La₂Ag₄CaCd [P4/mmm, tetragonal] was studied in DFT-PBE, where its density equals 7.061 g/cm³, its ⟨d_NN⟩ equals 3.191 angstrom, its a-axis length equals 5.202 angstrom, its length of lattice vector c equals 7.490 angstrom and its average Ca-site bond length (8 nearest neighbors) equals 3.233 angstrom.

Ca3MnReSe7 [I4mm] was studied in DFT-PBEsol, where its density equals 5.287 g/cm³, its ⟨d_NN⟩ equals 2.588 angstrom, its a-axis length equals 4.260 angstrom, its length of lattice vector c equals 31.64 angstrom and its average distance from the Se site to the atoms in its nearest-neighbour shell equals 2.548 angstrom.

Cs₂PtC₂ [P-3m1, trigonal] was studied in DFT-r2SCAN, where its density equals 5.505 g/cm³, its ⟨d_NN⟩ equals 2.233 angstrom, its a-axis length equals 5.692 angstrom, its length of lattice vector c equals 5.212 angstrom and its average Cs-site bond length (3 nearest neighbors) equals 3.330 angstrom. When it is measured, a = 5.63, c = 5.229 Å (diffraction).

Mg₂AsBr [R-3m, rhombohedral] was studied in DFT-PBE, where its density equals 3.618 g/cm³, its ⟨d_NN⟩ equals 2.762 angstrom, its a-axis length equals 4.048 angstrom, its length of lattice vector c equals 19.74 angstrom and its average As-site bond length (6 nearest neighbors) equals 2.647 angstrom.

W [Fm-3m, cubic] was studied in DFT-PBEsol, where its density equals 19.07 g/cm³, its ⟨d_NN⟩ equals 2.829 angstrom, its a-axis length equals 4.001 angstrom and its average W-site bond length (12 nearest neighbors) equals 2.829 angstrom. As measured, W (cubic, Im-3m) has a density of 19.3 g/cm³. As measured, W (γ (fcc, A1), Fm-3m) has a = 4.13 Å (film, 298 K).

Within DFT-PBE, HfSn₃O₈ [Pmm2, orthorhombic] is found to have a density of 7.779 g/cm³, a ⟨d_NN⟩ of 2.043 angstrom, an a-axis length of 3.547 angstrom, a cell parameter along the b axis of 7.307 angstrom, a length of lattice vector c of 5.458 angstrom and an average Sn-site bond length (4 nearest neighbors) of 2.054 angstrom.

CoSbS [P2₁3, cubic] (biaxial ε_∥ = -2.4%, (001) plane) was studied in DFT-PBEsol, where its density equals 7.705 g/cm³, its ⟨d_NN⟩ equals 2.307 angstrom, its shortest S–neighbor distance in the first coordination shell equals 2.233 angstrom, its maximum first-shell bond length around sulfur equals 2.506 angstrom and its strain component in the direction normal to (001) equals 1.044 %. Experimentally, CoSbS (ullmannite type, P213) has a density of 7.08 g/cm³ (298 K, high-pressure modification, X-ray density).

Fe₅NiO₈ [R-3m, rhombohedral] (biaxial ε_∥ = +0.75%, (10-10) plane) was studied in DFT-PBE (remark: not the ground state; doubtful: the run may have ended in a false, metastable or unconverged electronic or spin state), where its density equals 5.547 g/cm³, its ⟨d_NN⟩ equals 1.941 angstrom, its shortest Fe–neighbor distance in the first coordination shell equals 1.921 angstrom, its maximum first-shell bond length around iron equals 1.982 angstrom and its strain component in the direction normal to (10-10) equals -0.377 %.

Within DFT-r2SCAN, B1 RbCl is found to have a density of 2.780 g/cm³, a ⟨d_NN⟩ of 3.305 angstrom, an a-axis length of 6.611 angstrom and an average Rb-site bond length (6 nearest neighbors) of 3.305 angstrom. When RbCl (Fm-3m) is measured, the density is 2.76 g/cm³ (cubic, 298 K) and a = 6.58 Å (rock-salt, 298 K).

Within DFT-PBEsol, MnFeCo₃Pt₃ [R-3m, rhombohedral] is found to have a density of 14.21 g/cm³, a ⟨d_NN⟩ of 2.610 angstrom, an a-axis length of 5.270 angstrom, a length of lattice vector c of 12.72 angstrom and an average Pt-site bond length (12 nearest neighbors) of 2.623 angstrom.

Within rev-vdW-DF2, Ta₂Si₃C₃Sn₂ [R3m, rhombohedral] is found to have a density of 7.799 g/cm³, a ⟨d_NN⟩ of 2.151 angstrom, an a-axis length of 3.130 angstrom, a length of lattice vector c of 54.18 angstrom and an average distance from the Ta site to the atoms in its nearest-neighbour shell of 2.710 angstrom.

Within DFT-PBE, K₂PtH₆ [Fm-3m, cubic] is found to have a density of 3.348 g/cm³, a ⟨d_NN⟩ of 1.936 angstrom, an a-axis length of 8.214 angstrom and an average distance from the H site to the atoms in its nearest-neighbour shell of 1.652 angstrom.

Within DFT-PBEsol, BaSrZr₂O₆ [Pmm2, orthorhombic] is found to have a density of 5.806 g/cm³, a ⟨d_NN⟩ of 2.212 angstrom, an a-axis length of 4.156 angstrom, a cell parameter along the b axis of 8.306 angstrom, a length of lattice vector c of 4.171 angstrom and a d_min(Zr–any atom) of 2.045 angstrom.

Within DFT-PBE, RuAg [P-6m2, hexagonal] is found to have a density of 10.99 g/cm³, a ⟨d_NN⟩ of 2.745 angstrom, an a-axis length of 2.745 angstrom, a length of lattice vector c of 4.839 angstrom and an average Ru-site bond length (12 nearest neighbors) of 2.818 angstrom.

Within DFT-PBE, ZnSiO₃ [Ibam, orthorhombic] is found to have a density of 3.256 g/cm³, a ⟨d_NN⟩ of 1.702 angstrom, an a-axis length of 9.470 angstrom, a cell parameter along the b axis of 11.02 angstrom, a length of lattice vector c of 5.532 angstrom and a d_min(Zn–any atom) of 1.963 angstrom. As measured, ZnSiO3 (amorphous) has a density of 3.86 g/cm³ (glass).

ZrPtSb₂Br₂ [Pm, monoclinic] was studied in rVV10, where its density equals 7.014 g/cm³, its ⟨d_NN⟩ equals 2.700 angstrom, its a-axis length equals 6.138 angstrom, its cell parameter along the b axis equals 3.702 angstrom, its length of lattice vector c equals 7.218 angstrom and its interaxial angle β in the conventional cell equals 95.51 deg.

ordered Ga₀.₈Al₀.₂Sb [R3m, rhombohedral] was studied in DFT-PBE, where its density equals 5.048 g/cm³, its ⟨d_NN⟩ equals 2.692 angstrom, its a-axis length equals 4.401 angstrom, its length of lattice vector c equals 53.82 angstrom and its average Sb-site bond length (4 nearest neighbors) equals 2.694 angstrom.

Within DFT-PBEsol, Cs₄Fe₂S₅ [Cm, monoclinic] (remark: not the ground state) is found to have a density of 3.250 g/cm³, a ⟨d_NN⟩ of 2.603 angstrom, an a-axis length of 11.83 angstrom, a cell parameter along the b axis of 7.842 angstrom, a length of lattice vector c of 9.300 angstrom and an interaxial angle β in the conventional cell of 107.9 deg.

Within DFT-r2SCAN, B20 FeSi is found to have a density of 6.524 g/cm³, a ⟨d_NN⟩ of 2.257 angstrom, an a-axis length of 4.405 angstrom and an average Fe-site bond length (7 nearest neighbors) of 2.363 angstrom. Experiment gives FeSi (P213) a density of 6.1 g/cm³ (cubic, 298 K) and a = 4.48 Å (fersilicite).

CaSrTi₂O₆ [P4mm, tetragonal] was studied in DFT-PBEsol, where its density equals 4.547 g/cm³, its ⟨d_NN⟩ equals 2.031 angstrom, its a-axis length equals 3.861 angstrom, its length of lattice vector c equals 7.826 angstrom and its average Ca-site bond length (12 nearest neighbors) equals 2.730 angstrom.

CaMgF₄ [Cmc2₁, orthorhombic] was studied in DFT-PBE, where its density equals 2.991 g/cm³, its ⟨d_NN⟩ equals 2.047 angstrom, its a-axis length equals 3.861 angstrom, its cell parameter along the b axis equals 14.83 angstrom, its length of lattice vector c equals 5.444 angstrom and its d_min(Mg–any atom) equals 1.947 angstrom.

Within DFT-PBE, HfNiAl [P-62m, hexagonal] is found to have a density of 9.306 g/cm³, a ⟨d_NN⟩ of 2.570 angstrom, an a-axis length of 6.883 angstrom, a length of lattice vector c of 3.446 angstrom and an average Hf-site bond length (11 nearest neighbors) of 2.859 angstrom.

Within DFT-PBEsol, Ru₂Pb₃ [P-4c2, tetragonal] is found to have a density of 13.29 g/cm³, a ⟨d_NN⟩ of 2.662 angstrom, an a-axis length of 6.336 angstrom, a length of lattice vector c of 10.26 angstrom and an average distance from the Pb site to the atoms in its nearest-neighbour shell of 2.714 angstrom.

Within DFT-PBE, TiGeO₄ [Cmmm, orthorhombic] is found to have a density of 4.980 g/cm³, a ⟨d_NN⟩ of 1.930 angstrom, an a-axis length of 6.478 angstrom, a cell parameter along the b axis of 6.505 angstrom, a length of lattice vector c of 2.920 angstrom and an average Ti-site bond length (6 nearest neighbors) of 1.968 angstrom.

Within DFT-r2SCAN, CsCl-type MgSc (ε_[110] = -0.8%, uniaxial) is found to have a density of 2.480 g/cm³, a ⟨d_NN⟩ of 3.106 angstrom, a shortest Sc–neighbor distance in the first coordination shell of 3.106 angstrom, a maximum first-shell bond length around scandium of 3.117 angstrom and a mean lateral strain ε_lat of 0.217 %.

TiW [Pm-3m, cubic] was studied in DFT-PBE, where its density equals 11.98 g/cm³, its ⟨d_NN⟩ equals 2.752 angstrom, its a-axis length equals 3.178 angstrom and its average Ti-site bond length (8 nearest neighbors) equals 2.752 angstrom.

V₂CrO₆ [I-42m, tetragonal] was studied in DFT-PBE, where its density equals 4.483 g/cm³, its ⟨d_NN⟩ equals 1.832 angstrom, its a-axis length equals 3.686 angstrom, its length of lattice vector c equals 13.62 angstrom and its average V-site bond length (6 nearest neighbors) equals 2.006 angstrom.

Within DFT-PBE, TaNb₂P₃ [P-3m1, trigonal] is found to have a density of 7.822 g/cm³, a ⟨d_NN⟩ of 2.531 angstrom, an a-axis length of 3.588 angstrom, a length of lattice vector c of 8.752 angstrom and an average P-site bond length (6 nearest neighbors) of 2.534 angstrom.

Within DFT (LDA), WSe₃ [Pm-3m, cubic] is found to have a density of 6.117 g/cm³, a ⟨d_NN⟩ of 2.426 angstrom, an a-axis length of 4.852 angstrom and an average Se-site bond length (2 nearest neighbors) of 2.426 angstrom.

ordered Mg₀.₂Cd₀.₈S [I-4m2, tetragonal] was studied in DFT-PBEsol, where its density equals 4.330 g/cm³, its ⟨d_NN⟩ equals 2.502 angstrom, its a-axis length equals 4.106 angstrom, its length of lattice vector c equals 28.85 angstrom and its average S-site bond length (4 nearest neighbors) equals 2.510 angstrom.

WS₃ [Cmcm, orthorhombic] was studied in DFT-r2SCAN, where its density equals 3.086 g/cm³, its ⟨d_NN⟩ equals 2.157 angstrom, its a-axis length equals 8.290 angstrom, its cell parameter along the b axis equals 9.607 angstrom, its length of lattice vector c equals 7.568 angstrom and its average distance from the S site to the atoms in its nearest-neighbour shell equals 2.193 angstrom.

Y₂Sc₂GaN₅ [R3m, rhombohedral] was studied in DFT-PBEsol, where its density equals 5.615 g/cm³, its ⟨d_NN⟩ equals 2.274 angstrom, its a-axis length equals 3.262 angstrom, its length of lattice vector c equals 39.22 angstrom and its average Ga-site bond length (6 nearest neighbors) equals 2.212 angstrom.